Simulation summary

| Formula | Space group | Case | observed | Theory | Remark | Result |
|---|---|---|---|---|---|---|
| Hg5Zn3SSe7 | R3m | - | - | PET-OMat-S (machine-learned potential) | - | lowest zone-center optical phonon frequency (negative if imaginary) 15.82 cm-1 |
| zirconium trichloride | P6_3/mcm | - | a = 6.383, c = 6.139 Å; ZrCl3 (hexagonal): density = 3 g/cm³ | PBE+D3(BJ) | - | cell parameter a 6.331 Å; c-axis lattice parameter 6.007 Å; calculated density 3.146 g/cc; nearest-neighbor distance averaged over all atoms 2.544 Å; shortest Cl–neighbor distance in the first coordination shell 2.544 Å; longest Cl–X distance (X = first-shell neighbor) 2.544 Å |
| Fe2Ni3Ag3 | P4mm | - | - | EAM (force field) | doubtful: it relaxed to a cell whose proportions differ from the given one's by over 8% | K0 120 GPa |
| NaCl-type silver chloride | - | -0.5% biaxial strain in the (001) plane | unstrained AgCl (Fm-3m): volume = 21.33 Å³/atom (diffraction) | PET-MAD-S 1.6 (machine-learned potential) | - | mean atomic volume 21 Å^3/atom |
| L12 PdCu3 | - | - | volume = 12.56 Å³/atom (diffraction) | PBE | - | mean atomic volume 13 Å^3/atom |
| As2CoNiO6 | P4mm | - | - | PBE | - | net magnetization 0.1 μ_B/atom |
| NaLaZr2O6 | Pmma | Pmma order with 33% unlike pairs | - | SevenNet-0+D3(BJ) (machine-learned potential) | - | ΔHf -3.2 eV/atom |
| WRu | P-6m2 | - | - | SevenNet-0 (machine-learned potential) | - | elastic modulus C11 270.8 GPa; elastic modulus C12 279.4 GPa; elastic modulus C13 249.3 GPa; elastic modulus C33 408.0 GPa; elastic modulus C44 37.56 GPa |
| SrCu2TiSe4 | Ama2 | - | - | PET-OMAD-S (machine-learned potential) | - | K0 42 GPa |
| RbCuAlN2 | P-4m2 | -1% biaxial strain in the (001) plane | - | PBE | - | cell parameter a 3.648 Å; c-axis lattice parameter 6.381 Å; calculated density 3.990 g/cc; nearest-neighbor distance averaged over all atoms 2.191 Å; shortest Cu–neighbor distance in the first coordination shell 1.982 Å; longest Cu–X distance (X = first-shell neighbor) 1.982 Å |
| HfTaMoC3 | C2/c | +1% uniaxial strain along [010] | - | PBE | - | cell parameter a 5.498 Å; b lattice parameter 9.618 Å; c-axis lattice parameter 5.487 Å; calculated density 11.94 g/cc; nearest-neighbor distance averaged over all atoms 2.224 Å; shortest C–neighbor distance in the first coordination shell 2.210 Å |
| palladium monosilicide | I4/mcm | - | PdSi (B31, Pnma): band gap = 0 eV (a metal, no gap) | LAK | - | computed Eg 0.0 eV |
| MnTe | Fm-3m | - | MnTe (F-43m): highest zone-centre phonon = 190 cm⁻¹ (film, 17 K, Raman scattering) | r²SCAN | doubtful; without LO-TO splitting | highest Γ-point phonon frequency 109 cm-1 |
| InNbO2S2 | P2_1 | +1.6% biaxial strain in the (001) plane | - | PBEsol | - | mean atomic volume 16 Å^3/atom |
| Ta2CN | P3m1 | - | - | PBE | - | mean atomic volume 14 Å^3/atom |
| Pt2AgZn | Pmmm | +2% biaxial strain in the (100) plane | - | PBEsol | - | longest Pt–X distance (X = first-shell neighbor) 3.131 Å; out-of-plane strain ε⊥ for the (100) orientation -1.692 % |
| Co2PAs2Cl | P21 | +3.6% shear strain between [001] and [010] | - | SevenNet-0 (machine-learned potential) | - | E(ε) − E(0) 2.878 meV per atom; shearing stress 1.689 GPa |
| CaAl2TiO6 | I-42m | - | - | PBE | - | calculated density 4.056 g/cc; nearest-neighbor distance averaged over all atoms 1.943 Å; cell parameter a 5.180 Å; c-axis lattice parameter 7.262 Å; Ca-site bond length averaged over the 20 nearest neighbours 2.841 Å |
| CdZnHg2Te4 | P-42m | +3% uniaxial strain along [001] | - | Stillinger-Weber (force field) | without LO-TO splitting | highest Γ-point phonon frequency 247 cm-1 |
| SiSn | Pmma | -2.4% biaxial strain in the (001) plane, other dimensions held | - | GFN1-xTB (tight binding) | - | lowest zone-center optical phonon frequency (negative if imaginary) -54.62 cm-1 |
| scandium aluminate | R-3c | - | ScAlO3 (Pnma): volume = 9.30 Å³/atom (283 K, diffraction) | PW91 | - | mean atomic volume 10 Å^3/atom |
| YZn3 | Fm-3m | at 3 GPa | - | LDA (VWN) | - | density of states within about 0.2 eV of the Fermi energy 0.279 states/eV per atom; average vF 8.916 10⁵ m/s |
| In2GaAlO6 | R3 | -2.25% uniaxial strain along [1-100] | - | PBEsol | - | computed Eg 2.2 eV |
| Sc6Lu2CN | Fm-3m | - | - | PBE | - | density of states within about 0.2 eV of the Fermi energy 1.723 states/eV per atom; polycrystalline shear modulus in the Voigt-Reuss-Hill approximation 27.49 GPa; Hill-averaged Young's modulus 73.74 GPa; elastic modulus C11 108.0 GPa; elastic modulus C12 62.15 GPa; elastic modulus C44 31.03 GPa |